DFT results

LaY$_{2}$NO$_{2}$ (No. 164) by r²SCAN -> direction-averaged ω$_{p}$ 3.306 eV, unscreened plasma energy in the basal plane 3.542 eV, c-axis Drude plasma frequency 2.773 eV, ρ × λ (directional average) 29.66 10⁻¹⁶ Ω m², resistivity–mean free path product in the basal plane 25.90 10⁻¹⁶ Ω m², ρ × λ parallel to the c axis 41.83 10⁻¹⁶ Ω m²
ordered FrNaTe$_{0.75}$Se$_{0.25}$ (No. 107), +3% [110] uniaxial strain by HSE -> mean atomic volume 41 Å3/atom
NbCo$_{2}$Zn (No. 225) by TM -> E$_{f}$ -0.2 eV atom⁻¹
VNi (No. 10) by SevenNet-l3i5 (machine-learned potential) (remark: doubtful: the cells may differ in a second way, such as a distortion that only some of them made, so their differences needn't come from the stated change) -> highest phonon frequency at q = 0 for the cell used in the calculation 272.2 cm-1
thortveitite (Sc$_{2}$Si$_{2}$O$_{7}$) (No. 12) by DD-r²SCANH -> theoretical E$_{g}$ (direct) 8.279 eV
Ca$_{2}$PtSn (No. 123) by HISS (remark: doubtful) -> density of states N(E) averaged over approximately E$_{F}$ ± 0.2 eV 0.288 states/eV per atom, average electron speed at the Fermi level 8.133 10⁵ m/s
AgSn$_{3}$ (No. 123) by PBEsol+D3(BJ) (remark: doubtful: it includes the strain energy of another functional's geometry) -> E$_{f}$ 0.0 eV atom⁻¹
AlPb$_{3}$ (No. 221) by EAM (force field) -> transverse wave speed c$_{T}$ in a polycrystalline solid 1.178 km s⁻¹, Debye temperature from elastic constants 131.4 K
CaCuPtSi$_{2}$ (No. 119) by GGA-PBEsol -> lowest zone-center optical phonon frequency (negative if imaginary) 95.52 cm-1
Lu2O3 (R-3) by GGA-PBEsol (remark: without LO-TO splitting) -> highest Γ-point phonon frequency 620 cm-1 [experiment: Lu2O3 (Ia-3): highest zone-centre phonon 612 cm⁻¹ (Raman)]
TiMoN$_{2}$ (No. 59) by PET-OMat-S (machine-learned potential) (remark: without LO-TO splitting) -> highest Γ-point phonon frequency 651 cm-1
TaMnCoAl (No. 216), at a pressure of 1.5 GPa by GGA-PBEsol -> lowest zone-center optical phonon frequency (negative if imaginary) 207.6 cm-1, mean κ$_{lat}$ (T = 300 K) 23.28 W/m·K, isotopically pure lattice thermal conductivity κ$_{pure}$ at 300 K, averaged over x, y and z 23.28 W/m·K